HfSiC2 [R3m], +1.5% uniaxial strain along [1-100], other dimensions held
functional: GGA-PBE
remark: without LO-TO splitting
highest phonon wavenumber at q = 0 (without LO–TO splitting): 754 cm^-1

ScCu2InO4 [C2/m]
functional: DFT-LDA
remark: without LO-TO splitting
highest phonon wavenumber at q = 0 (without LO–TO splitting): 696 cm^-1

PtPdCo2Si4 [Pm]
functional: PET-OMat-S (machine-learned potential)
remark: without LO-TO splitting
highest phonon wavenumber at q = 0 (without LO–TO splitting): 407 cm^-1

Cs2ClBr [P4/mmm], +3.6% biaxial strain in the (001) plane
functional: DFT-LDA
remark: without LO-TO splitting
highest phonon wavenumber at q = 0 (without LO–TO splitting): 127 cm^-1

MoReS4, sheet
functional: r2SCAN meta-GGA
remark: without LO-TO splitting
highest phonon wavenumber at q = 0 (without LO–TO splitting): 423 cm^-1

CdSn2Zn3O6 [Pmm2]
functional: MACE-MPA-0+D3(BJ) (machine-learned potential)
remark: without LO-TO splitting
highest phonon wavenumber at q = 0 (without LO–TO splitting): 601 cm^-1

wurtzite silicon carbide, -1.2% isotropic strain within the (10-10) plane
functional: PET-MAD-S 1.6 (machine-learned potential)
remark: without LO-TO splitting
highest phonon wavenumber at q = 0 (without LO–TO splitting): 851 cm^-1
observed: unstrained SiC (3-layer polytype, F-43m): highest zone-centre phonon 795 cm⁻¹ (Raman)

In3SbP2 [I-4m2]
functional: GGA-PBE
remark: without LO-TO splitting
highest phonon wavenumber at q = 0 (without LO–TO splitting): 286 cm^-1
observed: In3SbP2 (alloy, F-43m): highest zone-centre phonon 295 cm⁻¹ (film, room-temperature Raman scattering)

PdP2 [C2/c]
functional: GGA-PBE
remark: without LO-TO splitting
highest phonon wavenumber at q = 0 (without LO–TO splitting): 443 cm^-1

ScBi<sub>2</sub>FeO<sub>6</sub> [R3, #146], +0.75% [0001] uniaxial strain
functional: GGA-PBEsol
remark: not the ground state; without LO-TO splitting
highest phonon wavenumber at q = 0 (without LO–TO splitting): 631 cm^-1

MnFe<sub>2</sub>Ni<sub>3</sub> [P4/mmm, #123]
functional: MEAM (force field)
remark: without LO-TO splitting
highest phonon wavenumber at q = 0 (without LO–TO splitting): 267 cm^-1

2H-cuprous aluminate [P6<sub>3</sub>/mmc, #194], -4.5% [0001] uniaxial strain
functional: optB88-vdW
remark: without LO-TO splitting
highest phonon wavenumber at q = 0 (without LO–TO splitting): 872 cm^-1
observed: unstrained CuAlO2 (delafossite, R-3m): highest zone-centre phonon 767 cm⁻¹ (powder, Raman spectroscopy)

tantalum pentafluoride (TaF<sub>5</sub>) [I4/m, #87]
functional: r2SCAN+D3(BJ)
remark: without LO-TO splitting
highest phonon wavenumber at q = 0 (without LO–TO splitting): 720 cm^-1

Li<sub>3</sub>AgCl<sub>3</sub>Br [I4mm, #107]
functional: GGA-PBE
remark: without LO-TO splitting
highest phonon wavenumber at q = 0 (without LO–TO splitting): 288 cm^-1

Cd<sub>2</sub>ZnSeTe<sub>2</sub> [P3m1, #156], -0.75% isotropic strain within the (0001) plane
functional: PET-OMAD-S (machine-learned potential)
remark: without LO-TO splitting
highest phonon wavenumber at q = 0 (without LO–TO splitting): 191 cm^-1

L12 NbCo<sub>3</sub> [Pm-3m, #221], -3% isotropic strain within the (001) plane
functional: PET-OMAD-S (machine-learned potential)
remark: without LO-TO splitting
highest phonon wavenumber at q = 0 (without LO–TO splitting): 281 cm^-1